Simulation summary

When Ga2Al5P5S3 (Pmc21, No. 26) is calculated with r2SCANh, the calculated min. direct gap is 3.32 eV and the D_calc is 2.75 g cm⁻³.
We ran DFT (r2SCAN) on Cs8KYZr3Sb4As4 (C2, No. 5) and found that its volume is 43.8 Å3/atom.
When Li2Pd2H3 (P4/mmm, No. 123) is calculated with DFT (PBEsol), the D_calc is 6.31 g cm⁻³, the energy relative to the most stable decomposition products is 29 meV/atom and the density of states at the Fermi energy is 0.15 per eV per atom.
When Zn4Hf3O10 (Pmn21) is calculated with DFT (r2SCAN), the magnetization M is 0.00 μB per atom.
We ran Boltzmann equation in PET-MAD, on a structure that the potential relaxed and DFT didn't on CaBeSi (P4/nmm, No. 129) (temperature: 300) and found that its average lattice thermal conductivity at 300 K from the Boltzmann transport equation with a machine-learned potential is 7.81 W/m·K, its lattice thermal conductivity along the most conductive direction at 300 K from the Boltzmann transport equation with a machine-learned potential is 9.23 W/m·K, its lowest directional lattice thermal conductivity at 300 K from the Boltzmann transport equation with a machine-learning interatomic potential is 4.96 W/m·K, its κL,max/κL,min at 300 K (MLIP, BTE) is 1.86, its isotopically pure mean κL at 300 K (MLIP, BTE) is 7.92 W/m·K and its MLIP-BTE average phonon linewidth normalized by frequency at 300 K is 2.89 %.
We ran Boltzmann equation in r2SCAN+U on TaMoO4 (I41md, No. 109) (temperature: 300) (remark: without scattering by spins) and found that its mean phonon thermal conductivity κph at 300 K calculated using r2SCAN with a Hubbard U correction is 16.4 W/m·K, its smallest principal value of the lattice thermal conductivity tensor at 300 K from the Boltzmann transport equation with r²SCAN+U is 14.97 W/m·K and its κL,max/κL,min at 300 K from the r²SCAN+U phonon BTE is 1.28.
When Ba2Sr4Er3Nb3O18 (C2/m, No. 12) is calculated with r2SCAN+rVV10, the formation energy from the elements is -3.48 eV/atom.
We ran DFT (r2SCAN) on BaAu2SnTe4 (P-421c, No. 114) and found that its D_calc is 6.82 g cm⁻³, its energy relative to the most stable decomposition products is 36 meV/atom and its atomisation energy per atom is 3.27 eV/atom.
When Be3N2 (P63/mmc) is calculated with r2SCAN+rVV10, the formation energy from the elements is -1.23 eV/atom. In the lab, Be3N2 (P63/mmc) shows a formation enthalpy of -136.5 kcal/mol (β, hexagonal, 298 K).
When K4Dy3BiS8(0001) (R-3m, No. 166) is calculated with DFT (r2SCAN), the surface energy σ is 0.57 J m-2.
We ran DFT (r2SCAN) on gamma-NaAsSe2 (Pc, No. 7) and found that its r2SCAN electronic dielectric constant is 6.80.
When MgAl3As3Te(230) (Pmn21, No. 31) is calculated with DFT (r2SCAN), the surface energy σ is 0.54 J m-2.
We ran r2SCAN+U, harmonic on K2Ti4O9 (C2/c, No. 15) and found that its r2SCAN+U frequency of the lowest zone-center optical mode (imaginary reported as negative) is 45 1/cm, its ω_max(Γ) (r2SCAN+U, no LO-TO splitting) is 884 1/cm, its minimum phonon frequency over cell-doubling q-points calculated with r2SCAN+U (negative values indicate imaginary modes) is 11 1/cm, its lowest phonon frequency ω_min in r2SCAN+U (negative if imaginary, otherwise set to 0) is 0 1/cm, its maximum phonon frequency ω_max calculated with r²SCAN+U is 905 1/cm and its average vibrational frequency from r2SCAN with a Hubbard U correction is 364 1/cm.
We ran DFT (r2SCAN) on Mn2FeC(10-2) (P21/c, No. 14) and found that its surface energy σ is 1.93 J m-2.
We ran DFT (r2SCAN) on BaAu6In4 (P-6, No. 174) and found that its formation energy from the elements is -0.41 eV/atom.
When Ru4ZnSi3 (R-3m, No. 166) (spin-orbit: if heavy) is calculated with DFT (r2SCAN), the electrical resistivity of a square nanowire 8 nm wide at 300 K (r2SCAN, with any SOC correction) is 22.8 μΩ-cm.
When Ti3O4F (Immm, No. 71) is calculated with DFT (r2SCAN), the volume is 10.7 Å3/atom.
When Sb3AsO6 (P-1, No. 2) is calculated with r2SCAN+rVV10, the volume is 16.6 Å3/atom.
When LiSc3Au4 (Im-3m, No. 229) is calculated with DFT (PBEsol), the magnetization M is 0.00 μB per atom.
We ran DFT (r2SCAN) on Li3Mn4CoNi4Si4 (P-43m) and found that its magnetization M is 1.12 μB per atom.
When Na2BiSbSe4 (C2, No. 5) is calculated with DFT (r2SCAN), the elastic shear modulus is 16 GPa and the Young's modulus of elasticity is 39 GPa.
We ran DFT (r2SCAN) on Mo4O9F3 (R3, No. 146) (remark: the magnetic order is undecided) and found that its maximum magnetic moment on an individual atom is 0.10 Bohr magnetons, its net magnetization is 0.04 T, its abs((N_↑ − N_↓)/(N_↑ + N_↓)) at EF is 21 % and its energetic preference for ferromagnetism over the lowest-lying alternative ordering is 1 meV per magnetic atom.
We ran DFT (PBEsol) on TaO (Pm-3m) and found that its magnetization M is 0.00 μB per atom.
We ran DFT (r2SCAN) on TaNi2Te2 (Pnma, No. 62) and found that its volume is 20.8 Å3/atom. Measurements on TaNi2Te2 (Pnma) find a volume of 19.68 Å³/atom (diffraction).
We ran Boltzmann equation in r2SCAN+U, with In's mass set to 45 on MnInAsO6 (P312, No. 149) (temperature: 300, mass of: In, mass: 45.0) and found that its r2SCAN+U BTE mode-averaged phonon linewidth normalized by frequency at 300 K with mass substitution on one element is 0.78 %, its κC/(κP + κC) at T = 300 K (phonon BTE, r2SCAN+U, mass substitution on one element) is 1.10 %, its proportion of heat-carrying phonon scattering caused by 4-phonon interactions at 300 K (Peierls-Boltzmann equation, r2SCAN with a Hubbard U correction, one element assigned a different mass) is 2.8 % and its phonon MFP at 50% κL accumulation at 300 K from the r2SCAN+U BTE with the atomic mass of one element modified is 67.6 nm.
We ran hybrid DFT (HSE06) on TlTaO3F2 (Cc, No. 9) and found that its volume is 13.7 Å3/atom.
We ran hybrid DFT (HSE06) on orthorhombic InS and found that its calculated min. direct gap is 2.44 eV. As measured, InS (Pnnm) has a smallest direct gap of 2.58 eV (orthorhombic, single crystal, 10 K, optical absorption).
We ran r2SCAN+rVV10 on CaO2 (I41/acd, No. 142) and found that its volume is 12.5 Å3/atom.
We ran a learned potential, on a structure that the potential relaxed and DFT didn't on Sc3B8 (P6/mmm, No. 191) and found that its volume of the MLFF-optimized structure without DFT optimization is 10.51 Å3/atom, its formation energy from a machine-learning potential on its own relaxed structure without DFT relaxation is -0.456 eV/atom and its MLP-predicted formation energy with respect to competing phases for a structure relaxed by the MLP only, without DFT is 268 meV/atom.
We ran DFT (r2SCAN) on MgBe3O4 (P63mc, No. 186) and found that its D_calc is 3.00 g cm⁻³ and its atomisation energy per atom is 5.93 eV/atom.
We ran DFT (r2SCAN) on CsNaCaI4 (Pnma, No. 62) and found that its magnetization M is 0.00 μB per atom.
When CuBe2BSe4 (I-42m, No. 121) (temperature: 300) is calculated with hybrid DFT (HSE06), the κL along c at 300 K (HSE06, phonon BTE) is 18.78 W/m·K.